Simulation summary

H2FeO2, sheet, -0.5% biaxial strain in its plane; r²SCAN; ionization potential (IP) 1.22 eV
hexagonal-diamond germanium; r²SCAN; V/N 22.8 A^3/atom; vs experimental value: Ge (Fd-3m): volume = 22.63 Å³/atom (diffraction)
W2MoTe2SSe3, 2D sheet; PBE; harmonic average of the effective mass of holes over crystal directions 0.548 mₑ
orthorhombic BaSnZr2O6 [No. 25], biaxially strained by -2.4% in the (010) plane; PBE (remark: doubtful); harmonic average of the effective mass of holes over crystal directions 1.770 mₑ
orthorhombic AlB2As3 [No. 38]; LDA (remark: doubtful: it includes the strain energy of another functional's geometry); formation energy from the elements 0.47 eV atom⁻¹
orthorhombic Ca4Co6O13 [No. 42]; PBE+U; net spin moment 0.00 μB per atom
trigonal Si4Ge2CSn [No. 156], ordering with P3m1 symmetry, 8% of pairs unlike; r²SCAN; near-Fermi-level density of states (DOS, window half-width ≈ 0.4 eV) 0.156 states/eV per atom
SnSiGe2 [Cm]; r²SCAN; shortest Si nearest-neighbour distance 2.390 Å; distance from Si to its farthest first-shell neighbor 2.455 Å
monoclinic K4P3Br3 [No. 8], at 4.5 GPa; r²SCAN; computed band-gap energy 1.26 eV
2H-zinc sulfide, +1.5% [1-100] uniaxial strain; Stillinger-Weber (force field); V/N 19.8 A^3/atom; vs experimental value: unstrained ZnS (P63mc): volume = 19.81 Å³/atom (diffraction)
cubic Al4PN3 [No. 215]; PET-MAD-S 1.6 (machine-learned potential); min. optical phonon freq. at Γ (imag. as negative) 269.3 cm-1
hexagonal HfAgSn [No. 189]; rSCAN (remark: doubtful: it includes the strain energy of another functional's geometry); formation energy from the elements -0.08 eV atom⁻¹
hexagonal LaFe5 [No. 191]; vdW-DF-C09; formation energy from the elements 0.10 eV atom⁻¹
orthorhombic Lu4CoSn8 [No. 25], biaxially strained by +0.5% in the (001) plane; r²SCAN; a 4.361 Å; b lattice parameter 4.376 Å; c-axis length 16.36 Å; D_calc 9.086 g/cc; average nearest-neighbor distance 2.887 Å; shortest Sn nearest-neighbour distance 2.415 Å
monoclinic CaTiPd4P4 [No. 12]; PBE; formation energy from the elements -0.66 eV atom⁻¹
cubic ThFe2 [No. 227]; PET-OMat-S (machine-learned potential); bulk modulus K 69 GPa
tetragonal MnZnF4 [No. 88]; PET-OMat-S (machine-learned potential) (remark: not the ground state; without LO-TO splitting); highest optical phonon frequency at Γ 465 cm-1
cubic Hf3SiO8 [No. 215]; MACE-MPA-0+D3(BJ) (machine-learned potential); V/N 10.4 A^3/atom
BaPbSn2O6 [I-42m], +1.5% biaxial strain in the (001) plane; PBE; a 5.933 Å; c-axis length 8.316 Å; D_calc 7.691 g/cc; average nearest-neighbor distance 2.229 Å; shortest O nearest-neighbour distance 2.079 Å; distance from O to its farthest first-shell neighbor 2.121 Å
h-ScN [P63/mmc], -3% uniaxial strain along [0001]; PBEsol; strain energy per atom 14.52 meV atom⁻¹; uniaxial normal stress (compression negative) -12.22 GPa
orthorhombic CaZrCo5Ni5 [No. 35]; MACE-MPA-0 (machine-learned potential); V/N 13.5 A^3/atom
orthorhombic BaSrZr2O6 [No. 44]; CHGNet 0.3.0+D3(BJ) (machine-learned potential); V/N 14.6 A^3/atom
trigonal ScGe2SbTe5 [No. 156], shear strain of +1.5% between the [11-20] and [0001] directions; rev-vdW-DF2; average nearest-neighbor distance 2.925 Å; shortest Ge nearest-neighbour distance 2.902 Å; distance from Ge to its farthest first-shell neighbor 3.113 Å
monoclinic YIn4N5 [No. 12], in the YSc4N5 lattice; r2SCANh; computed band-gap energy 1.95 eV